First-principles data

* MgNi2Ga (Fm-3m), in the unit cell of MgPd2Ga: WC computed E_gap 0.00 eV
* Ruddlesden–Popper Li2SrNb2O7 (I4/mmm), (001) biaxial strain, ε = +0.5%: GW (G0W0@PBE) computed E_gap 3.00 eV
* NiCuAl (Imma): HISS computed E_gap 0.00 eV
* NbMo7 (P4/mmm), at 20 gigapascals: HSE06 computed E_gap 0.00 eV
* BaPb3 (R-3m), (0001) biaxial strain, ε = -0.8%: PBEsol computed E_gap 0.00 eV [experiment: unstrained BaPb3 (R-3m): band gap 0 eV (a metal, no gap)]
* GeSi5 (P3m1): GW (G0W0@PBEsol) computed E_gap 0.79 eV
* Mo2RhNi (Pmmn), +2.25% (001) biaxial strain, out-of-plane dimension fixed: PBEsol computed E_gap 0.00 eV
* ZrNb5C4 (P3m1): r2SCAN computed E_gap 0.00 eV
* C24H12Cl4N4O2S8 (P-1), at 3 GPa: HSE06+D3(BJ) computed E_gap 0.00 eV
* W2ReSSe5 (Cm), +3% (001) biaxial strain, out-of-plane dimension fixed: rev-vdW-DF2 computed E_gap 0.00 eV
* TiTaFeIr (F-43m): BLYP computed E_gap 0.00 eV
* MgSnF6 (R-3): DD-PBE0 computed E_gap 11.59 eV
* Pb2CGe (R3m), ε_[0001] = +1.5%, uniaxial: PBEsol computed E_gap 0.00 eV
* In3Al3Sb2As4 (P3m1): evGW0@r²SCAN computed E_gap 1.05 eV
* WNiCoCu (F-43m): MGGAC computed E_gap 0.00 eV
* Al3B4P5As2 (Imm2), (010) biaxial strain, ε = +0.75%: PBEsol computed E_gap 0.00 eV
* MgCu5S5Se (P3m1): LDA computed E_gap 0.00 eV
* LaYFe2CSi2 (Cm), ε_[010] = -1.2%, uniaxial: HSE06 computed E_gap 0.00 eV
* Ag2GeTe3 (Cmc21): r2SCAN computed E_gap 0.25 eV [experiment: Ag2GeTe3 (phase not stated): band gap 0.25 eV (thermal gap, transport)]
* C20H28F2O4 (P2_1/c): PBEsol+D3(BJ) computed E_gap 3.80 eV
* Cr3Mg4Al4 (Cm): BEEF-vdW computed E_gap 0.00 eV
* ZrSeS (P-3m1): TASK computed E_gap 0.97 eV [experiment: ZrSeS (alloy, P-3m1): band gap 1.32 eV (optical absorption)]
* CuTa2O6 (P-42_1m): HSE06 computed E_gap 3.19 eV [experiment: CuTa2O6 (phase not stated): band gap 2.4 eV]
* HfZrSn2As2 (P4mm): LDA computed E_gap 0.00 eV